Simulation summary

formula & symmetry & system & functional & remark & result & lab value \\
\hline
BaMg2P2O8 & P-3, No. 147 & - & PET-MAD-S 1.6 (machine-learned potential) & - & bulk modulus 72 GPa & - \\
Y3Fe2In & P4/mmm, No. 123 & - & DFT-HSE06 & doubtful: it relaxed to a cell whose proportions differ from the given one's by over 8% & magnetic moment 0.94 μB per atom & - \\
CdHg3STe3 & Amm2, No. 38 & under biaxial strain of +1.6% in the (001) plane, other dimensions fixed & HISS & - & calculated band gap 0.43 eV & - \\
BaSrPdO2Se & I4/mmm, No. 139 & - & MACE-MPA-0 (machine-learned potential) & - & shear modulus (Hill average) 21.17 GPa; Young's modulus (Hill average) 56.45 GPa; elastic constant C11 121.9 GPa; elastic constant C12 61.91 GPa; elastic constant C13 30.42 GPa; elastic constant C33 62.56 GPa & - \\
beryllium nitride (Be3N2) & P6_3/mmc, No. 194 & - & DFT-HSE06 & - & calculated band gap 4.69 eV & Be3N2 (Ia-3): band gap = 3.8 eV (film, ellipsometry) \\
HgScAu2Si2 & P-6m2, No. 187 & under biaxial strain of +4.5% in the (0001) plane, other dimensions fixed & DFT-r2SCAN & without LO-TO splitting & highest zone-center phonon 272 cm⁻¹ & - \\
Mg2Cd3SeTe4 & R3m & +2.4% biaxial strain in the (10-10) plane & DFT-PBEsol & without LO-TO splitting & highest zone-center phonon 287 cm⁻¹ & - \\
B2 RuAl & Pm-3m & +3% shear strain between [001] and [110] & HSEsol & without LO-TO splitting & highest zone-center phonon 348 cm⁻¹ & - \\
Ca3NbN3 & Cmcm, No. 63 & - & DFT-PBEsol & - & hole mass (harmonic mean over directions) 0.496 m_e; shear modulus (Hill average) 46.64 GPa; Young's modulus (Hill average) 118.4 GPa; Poisson's ratio (Hill average) 0.269; longitudinal speed of sound in a polycrystal 6.373 km/s & - \\
Zr4Fe2Pt2Bi3Sb & C2, No. 5 & - & DFT-HSE06 & - & calculated band gap 1.43 eV & - \\
Ta2W3C2N3 & P3m1, No. 156 & - & DFT-r2SCAN & - & density 15.41 g/cm³; mean distance to the nearest neighbour 2.184 Å; lattice constant a 2.920 Å; lattice constant c 14.29 Å; mean distance from the Ta site to its 6 nearest neighbours 2.256 Å & - \\
TiNiGe & P-62m & - & LDA (VWN) & - & density of states within about 0.2 eV of the Fermi level 0.683 states/eV per atom & - \\
LaRhAl4Si2 & P4/mmm & - & DFT-PBEsol & - & volume 17.9 Å³ per atom & - \\
MgCd5S2Te4 & P3m1 & at 1.5 GPa & PET-OMAD-S (machine-learned potential) & without LO-TO splitting & highest zone-center phonon 364 cm⁻¹ & - \\
Na4H4TeSSe2 & Cm, No. 8 & - & PET-OMat-S+D3(BJ) (machine-learned potential) & - & formation energy -0.61 eV per atom & - \\
hawleyite (cadmium sulfide) & - & under biaxial strain of -0.5% in the (110) plane & DD-PBE0 & - & calculated band gap 2.10 eV & unstrained CdS (cubic, F-43m): band gap = 2.41 eV \\
RhSn & P63/mmc & - & DFT (LDA) & - & lowest optical phonon at the zone centre (negative if imaginary) 149.6 cm⁻¹ & - \\
AlPS2Se2 & P1, No. 1 & - & DFT-r2SCAN & - & electron effective mass 0.77 electron masses & - \\
LaTi2CoIr & Cmcm, No. 63 & - & PET-OMat-S (machine-learned potential) & - & bulk modulus 110 GPa & - \\
IrPtNiAl3 & P4mm & - & MACE-MPA-0 (machine-learned potential) & - & shear modulus (Hill average) 57.29 GPa; Young's modulus (Hill average) 157.4 GPa; elastic constant C11 259.6 GPa; elastic constant C12 169.7 GPa; elastic constant C13 196.1 GPa; elastic constant C33 224.0 GPa & - \\
Al3InTe4 & I-42m, No. 121 & - & DFT-PBEsol & - & calculated band gap 0.00 eV & - \\
WSSe & R3m, No. 160 & - & GFN1-xTB (tight binding) & doubtful: it relaxed to a cell whose proportions differ from the given one's by over 8%; without LO-TO splitting & highest zone-center phonon 418 cm⁻¹ & WSSe (Janus 2H-type monolayer, P3m1): highest zone-centre phonon = 423 cm⁻¹ (monolayer, 10 K, Raman) \\
MgZn3STe3 & Pmm2 & - & DFT-r2SCAN & - & mean distance from Zn to its 4 nearest neighbours 2.597 Å & - \\
PdAu2Sn4 & R-3m, No. 166 & - & BEEF-vdW & - & density of states within about 0.2 eV of the Fermi level 0.443 states/eV per atom & - \\
Mg3Mn2HgSe6 & P3m1 & - & MACE-MPA-0 (machine-learned potential) & not the ground state & lowest optical phonon at the zone centre (negative if imaginary) 20.79 cm⁻¹ & - \\
Na3RbAg2Bi2 & Pm, No. 6 & - & DFT (LDA) & - & formation energy -0.26 eV per atom & - \\
CaSn4 & I4/mmm, No. 139 & - & MS1 & - & density of states within about 0.2 eV of the Fermi level 0.527 states/eV per atom & - \\
BaCu2GeS3Se & P1 & -1% biaxial strain in the (100) plane & r2SCAN+D3(BJ) & - & calculated band gap 0.93 eV & - \\
YRu2GeP & I4mm, No. 107 & - & DFT-PBEsol & doubtful: it relaxed to a cell whose proportions differ from the given one's by over 8% & volume 16.3 Å³ per atom & - \\
Nb3Si5As & C2 & - & DFT-HSE06 & - & volume 14.7 Å³ per atom & - \\
Mg5Hg2S6Se & Imm2, No. 44 & - & DFT-r2SCAN & - & formation energy -1.23 eV per atom & - \\
CdGe2Br6 & C2/m, No. 12 & - & DFT (LDA) & - & volume 27.4 Å³ per atom & - \\